DFT results

Crystal  Symmetry  Method  Remark  Average electron effective mass [m₀]  experiment
GeZrSnO6  #8  BEEF-vdW  -  0.39  -
LaYTl2Te3S  #6  LDA  doubtful  0.75  -
Ga2Al3Sb3As2  Imm2  PBEsol  -  0.07  -
Zn7S4TeSe2  #8  PBEsol  -  0.13  -
LaAsO3  #160  PBEsol  -  1.05  -
ordered Mg0.75Zn0.25Se  #166  PBEsol+D3(BJ)  -  0.25  -
CuAl2PS2  #119  TASK  -  0.49  -
CuInSO  #12  r2SCAN  -  0.30  -
Rb4SeSO6  #156  PBEsol  doubtful  2.40  -
MgTlBiCl6  #149  rMS-RPBEl  -  1.12  -
Zn2ZrO4  #74  LDA  -  0.36  -
Cs2GeF4Br2  #139  r2SCAN  -  0.65  -
RbKCa2Sb2  P4mm  r2SCAN  -  0.69  -
Li2InAlS4  #121  r2SCAN  -  0.30  -
SiAsS  #2  GLLB-SC  -  0.60  -
YSc2InN4  Cmmm  PBEsol  -  0.28  -
CuAu-ordered CuInS2  P-4m2  r2SCAN  -  0.08  CuInS2 (I-42d): electron mass = 0.16 m_e
BaAl2TiO6  R-3  HSE06  -  2.32  -
FrLiHgTeSe  #20  r2SCAN  -  0.15  -
Mg2CdZnTeSe3  Pmm2  LDA  -  0.13  -
MgCdZnTe3  Imm2  optPBE-vdW  -  0.10  -
NaRhS2  #164  r2SCAN  -  0.40  -
Cs2LiAg3F6  #5  MS0  -  0.54  -
Be2Zn3SSe4  #160  r2SCAN+D3(BJ)  -  0.20  -
Li6AsBi  #187  HSE12s  -  0.28  -
Ti4Pt4SnSi3  #215  PBEsol  -  0.58  -
MgPbSe2  #164  PBEsol  -  0.26  -
Hg3Pb2Se5  R3m  r2SCAN  doubtful: the gap is so narrow that the bands may be inverted  0.06  -
Na2HOCl  #11  PBEsol  -  0.42  -
half-Heusler HfCoBi  F-43m  r2SCAN  -  1.38  -
RbYO2  #194  LAK  -  0.63  -
PbN3Cl  P21/m  PBEsol  doubtful  1.00  -